formula  space group  case  functional  remark  result  measured
ScYSi2O7  C2  on the lattice of ScInSi2O7  DFT (PBEsol)  -  theoretical smallest direct gap 4.970 eV  -
diamond-cubic Ge  Fd-3m  -  DFT (PBEsol)  doubtful  ρ_calc 5.286 g/cm^3  density = 5.32 g/cm³ (fcc, 293 K)
rock-salt lithium chloride  -  -  DFT (PBEsol)  -  theoretical bandgap energy 6.29 eV  band gap = 9.4 eV (NaCl structure)
ordered Hf0.25Ti0.75O2  C2/m  -  HSEsol  -  theoretical smallest direct gap 3.356 eV  -
monoclinic cobalt monogermanide  C2/m  -  DFT (PBEsol)  -  mean atomic volume 12.9 A^3/atom  -
EuPdPtAs2  P4/nmm  -  DFT (PBE)  -  largest on-site spin moment 6.496 Bohr magnetons  -
ordered HgSe0.5Te0.5  P-4m2  -  DFT-LDA  -  min. optical phonon freq. at Γ (imag. as negative) 16.62 cm^-1  -
ordered GaAs0.5Sb0.5  R3m  +3% uniaxial strain along [0001]  DFT (PBE)  -  average DOS within approximately ±0.2 eV of the Fermi level 0.028 states/eV per atom  -
InBN2  P-4m2  -  HSE06 hybrid DFT  -  theoretical smallest direct gap 1.995 eV  -
Ga2PCl  P-6m2  -  MACE-MPA-0 (machine-learned potential)  doubtful: it includes the strain energy of another functional's geometry  heat of formation -0.35 eV per atom  -
LaRuSi3  I4mm  -  DFT (PBE)  -  ρ0λ along c 12.46 10⁻¹⁶ Ω m²  -
silicon tetrabromide  P-43m  -  r2SCAN+D3(BJ)  -  ρ_calc 3.263 g/cm^3; mean nearest-neighbor separation 2.193 angstrom; a-axis length 5.614 angstrom; avg. NN distance at the Si site (4 neighbors) 2.193 angstrom  SiBr4 (cubic, Pa-3): density = 3.292 g/cm³ (194 K)
ordered Mo0.5W0.5Te2  P-6m2  -  GLLB-SC  -  orientationally averaged effective hole mass (harmonic average) 0.526 m_e  -
NbZrCN  P4/mmm  -1.5% uniaxial strain along [100]  DFT (PBEsol)  -  cell parameter along the c axis 4.542 angstrom; ρ_calc 7.722 g/cm^3; mean nearest-neighbor separation 2.231 angstrom; shortest Nb–neighbor distance in the first coordination shell 2.231 angstrom; longest Nb bond length in the first coordination shell 2.271 angstrom; strain averaged over the two transverse directions 0.399 %  -
LiTaO3  Pnma  -  DFT-LDA  doubtful: it includes the strain energy of another functional's geometry  heat of formation -2.91 eV per atom  LiTaO3 (rhombohedral, R3c): formation enthalpy = -1416 kJ/mol (powder, 298 K, oxide melt solution calorimetry with thermochemical cycle)
niobium disulfide  P-3m1  -  GFN1-xTB (tight binding)  -  mean atomic volume 15.3 A^3/atom  -
SrCo2P2  I4/mmm  -0.8% uniaxial strain along [001]  DFT-LDA  -  total magnetic moment per atom 0.06 μ_B/atom  -
PtIr7Ge7Si  Cm  -  DFT-LDA  doubtful: it includes the strain energy of another functional's geometry  heat of formation -0.42 eV per atom  -
BST50  P4mm  -1.5% biaxial strain in the (001) plane  DFT (PBEsol)  -  mean atomic volume 12.1 A^3/atom  -
NaZn2Ge2  I4/mmm  -1% uniaxial strain along [001]  PBE+D3(BJ)  -  mean atomic volume 18.9 A^3/atom  -
SbO  Pm-3m  -  MACE-MPA-0 (machine-learned potential)  -  mean atomic volume 17.0 A^3/atom  -
WCrN  P4/nmm  +2% uniaxial strain along [110]  rSCAN  -  average DOS within approximately ±0.2 eV of the Fermi level 0.441 states/eV per atom  -
Al2NP  P3m1  at 15 GPa  PET-OMAD-S+D3(BJ) (machine-learned potential)  -  mean atomic volume 13.1 A^3/atom  -
As  Cmce  -  PBEsol+D3(BJ)  -  average DOS within approximately ±0.2 eV of the Fermi level 0.134 states/eV per atom  -
SrMgS2  R-3m  +2% uniaxial strain along [11-20], other dimensions held  HSE06@PBE  -  theoretical smallest direct gap 3.926 eV  -
MnFePtPd  Pmmm  at 10 GPa  DFT (PBEsol)  -  longest Fe bond length in the first coordination shell 2.668 angstrom; volume change -4.522 %  -
Ti2NiSn  Ama2  -  PET-OMat-S (machine-learned potential)  -  heat of formation -0.26 eV per atom  -
Heusler CuRh2Sn  Fm-3m  -  PW91  -  theoretical bandgap energy 0.00 eV  -
zinc-blende indium arsenide  F-43m  +1.2% biaxial strain in the (111) plane  PBEsol+D3(BJ)  without LO-TO splitting  highest optical phonon frequency at Γ 221 cm^-1  unstrained InAs (F-43m): highest zone-centre phonon = 216.3 cm⁻¹ (Raman line scan)
hexagonal lithium iodide  -  -  DFT (PBE)  without LO-TO splitting  highest optical phonon frequency at Γ 296 cm^-1  LiI (Fm-3m): highest zone-centre phonon = 144 cm⁻¹ (film, far-infrared transmission)
Zr2CN  Fd-3m  -  PET-OMAD-S (machine-learned potential)  -  heat of formation -1.52 eV per atom  -
Ba3ZrRuSnO9  Amm2  -  SevenNet-l3i5 (machine-learned potential)  -  mean atomic volume 14.5 A^3/atom  -